Computed values

compound; symmetry; case; observed; method; remark; result
monoclinic Fe5Co2Ni3; P2/m, monoclinic; ε_[010] = -2%, uniaxial; -; DFT-PBE; -; "N(E) within ~0.2 eV of E_F 0.965 states/eV per atom; near-E_F spin polarization -33.41 %; maximum local spin moment 2.491 μ_B"
delta-titanium nitride; -; -; -; DFT-PBEsol; without LO-TO splitting; ω_max(Γ) 536 cm^-1
fcc palladium; -; -; -; DFT-PBEsol; -; "N(E) within ~0.2 eV of E_F 2.122 states/eV per atom; average band velocity magnitude at E_F 2.970 10⁵ m/s"
hexagonal In2GaAlO6; P-6m2, hexagonal; -; -; DFT (r2SCAN); -; calculated E_g^dir 2.780 eV
rock-salt germanium monosulfide; Fm-3m, cubic; -; -; MACE-MPA-0 (machine-learned potential); doubtful: it includes the strain energy of another functional's geometry; energy relative to the Cmcm phase 9.57 meV/atom
β-iron monoboride; Pnma, orthorhombic; (001) in-plane biaxial strain of -1.5%; unstrained FeB (Pnma): ordered moment = 1.1 μB (for Fe, 4 K, magnetisation); DFT-PBE; -; "N(E) within ~0.2 eV of E_F 0.798 states/eV per atom; near-E_F spin polarization -71.77 %; maximum local spin moment 1.230 μ_B; mean in-plane stress (negative in compression) -7.756 GPa"
trigonal TaSi2C3; P3m1, trigonal; -; -; rev-vdW-DF2; -; N(E) within ~0.2 eV of E_F 0.332 states/eV per atom
monoclinic Sn2GeSi7; Cm, monoclinic; (010) in-plane biaxial strain of +2%; -; GW (G0W0@PBE); -; calculated E_g^dir 0.876 eV
orthorhombic FeCo2Sn3; Cmmm, orthorhombic; -; -; DFT-PBE; doubtful; formation energy 0.06 eV per atom
CsCl-type HfRu; -; -; -; DFT-PBE; -; bulk modulus K 197 GPa
SrCoSiO4; Pnma; -; -; PBE+U; -; formation energy -2.81 eV per atom
monoclinic La3Al3N2O6; Cm, monoclinic; ε_[001] = +1.2%, uniaxial; -; DFT-PBEsol; -; cell volume per atom 15.0 Å³/atom
monoclinic WMoTe4; Cc, monoclinic; -; -; rev-vdW-DF2; doubtful; m_e* 0.49 m0
orthorhombic InAlN2; Pmn21, orthorhombic; pressurized to 3 GPa; -; DFT-PBE; -; "unit cell dimension a 3.301 Å; cell length b 5.870 Å; unit-cell edge length c 5.296 Å; mass density 5.495 g/cm3; average nearest-neighbour interatomic distance 1.950 Å; shortest bond length from In to its first coordination sphere 2.128 Å"
orthorhombic Ga2PAs; Ima2, orthorhombic; -; -; MACE-MPA-0 (machine-learned potential); -; cell volume per atom 22.2 Å³/atom
orthorhombic Sr4Y2Ni2O9; Fmmm, orthorhombic; -; -; PBE+U; -; calculated band gap on the k-point mesh, which may exceed the true gap (0 if below 0.1 eV) 2.14 eV
Pb6S3SeTe2; C2/m; -1.6% uniaxial strain along [100]; -; DFT-PBE; -; calculated E_g^dir 0.565 eV
beta1-trinickel silicide; -; -; -; DFT-PBE; -; bulk modulus K 213 GPa
trigonal WMoS2Te2; P3m1, trigonal; under biaxial strain of -3% in the (0001) plane, other dimensions fixed; -; PET-OMAD-S+D3(BJ) (machine-learned potential); -; "elastic strain energy 28.40 meV/atom; mean in-plane stress (negative in compression) -8.441 GPa"
CuAu-ordered InGaSb2; -; +5.4% shear, axes [110] and [001]; -; CHGNet 0.3.0 (machine-learned potential); without LO-TO splitting; ω_max(Γ) 130 cm^-1
orthorhombic antimony sulfoiodide (SbSI); Pnma, orthorhombic; relaxed from Pnma; optical gap = 1.95 eV (paraelectric, 300 K, optical absorption edge); r²SCAN+D3(BJ); -; calculated energy gap 1.84 eV
fluorite-type cobalt disilicide; -; -; plasma energy = 5.8 eV (optical); DFT-PBE; -; "N(E) within ~0.2 eV of E_F 0.350 states/eV per atom; average band velocity magnitude at E_F 7.388 10⁵ m/s; isotropically averaged Drude plasma energy 6.337 eV; ρ_0λ averaged over transport directions 9.340 10⁻¹⁶ Ω m²"
trigonal InAl2As3; P3m1, trigonal; (0001) in-plane biaxial strain of -2%; -; DFT-PBEsol; -; calculated E_g^dir 0.804 eV
hexagonal TaWTe4; P-6m2, hexagonal; -; -; rev-vdW-DF2; -; calculated energy gap 0.00 eV